Crystal & Space group & Functional & Remark & Average volume per atom [Å^3/atom] & observed \\
\hline
CrMoRu$_6$ & P$\bar{6}$m2 & MS0 & - & 13 & - \\
layered perovskite strontium pyroniobate & Cmc2$_1$ & DFT (r2SCAN) & - & 14 & volume = 13.58 Å³/atom (diffraction) \\
WMo$_8$ & I4/mmm & DFT (PBEsol) & - & 15 & - \\
Al2Ga2PAs2Sb & P1 & hybrid DFT (HSE06) & - & 24 & - \\
TaNb$_2$VS$_{10}$ & Pm & r²SCAN+D3(BJ)+SOC & - & 27 & - \\
GeSiN$_2$O & Cc & MACE-MPA-0 (machine-learned potential) & - & 13 & - \\
Hf4MoPd3 & P4/mmm & DFT (r2SCAN) & - & 18 & - \\
Ti$_3$MoCu$_2$ & P4/mmm & SevenNet-0 (machine-learned potential) & - & 15 & - \\
BaPt$_4$Si$_4$ & I4/m & DFT (PBEsol) & - & 18 & - \\
CsPdBr3 & C2/c & PET-OMAD-S (machine-learned potential) & - & 34 & - \\
Fe$_2$Pt$_5$Ni$_3$ & C2/m & PET-OMat-S (machine-learned potential) & - & 13 & - \\
PdAu2Sn4 & C2/m & MACE-MPA-0 (machine-learned potential) & - & 24 & - \\
Ag4Si2SeSTe4 & No. 8 & PET-MAD-S 1.6 (machine-learned potential) & - & 28 & - \\
Ni$_2$InTe & Pbcm & DFT (PBEsol) & - & 17 & - \\
Pd$_3$Cu$_4$ & Fmmm & SevenNet-0 (machine-learned potential) & - & 14 & - \\
Sc$_5$Ni$_4$Zn & P4/mmm & DFT (r2SCAN) & - & 16 & - \\
WAg & Cmme & DFT (PBEsol) & - & 16 & - \\
Cr5NiS8 & P-1 & PET-OMat-S (machine-learned potential) & not the ground state & 16 & - \\
CuZrF$_6$ (copper(II) hexafluorozirconate) & C2/m & DFT (r2SCAN) & - & 16 & - \\
ScNaNb$_2$O$_7$ & C2 & PET-OMat-S (machine-learned potential) & - & 15 & - \\
SrRuFeO$_6$ & P312 & hybrid DFT (HSE06) & - & 13 & - \\
Hf$_4$Mn$_3$Ir & Pmmm & SevenNet-0 (machine-learned potential) & - & 16 & - \\
GdPd$_2$Ga$_3$ & P6/mmm & PET-OMat-S (machine-learned potential) & - & 18 & - \\
NiBiSe & P213 & r²SCAN+rVV10 & - & 20 & - \\
Ca$_2$La$_2$Ir$_8$As$_5$P$_3$ & Imm2 & DFT (r2SCAN) & - & 19 & - \\
Ti$_3$Cu & P4/mmm & DFT (r2SCAN) & - & 16 & volume = 15.53 Å³/atom (diffraction) \\
Ca$_3$SeTe$_2$ & P$\bar{3}$m1 & hybrid DFT (HSE06) & - & 30 & - \\
Nb4VW3 & Cmmm & r²SCAN+SOC & - & 16 & - \\
Li2AlBSe4 & C2 & hybrid DFT (HSE06) & - & 20 & - \\
Sr$_2$Ca & I4/mmm & DFT (r2SCAN) & - & 52 & - \\
TaNbCo$_3$Al$_3$ & P4mm & PET-OMat-S (machine-learned potential) & - & 14 & - \\
Ga2Al2B2As5P & C2 & PET-OMAD-S (machine-learned potential) & - & 19 & - \\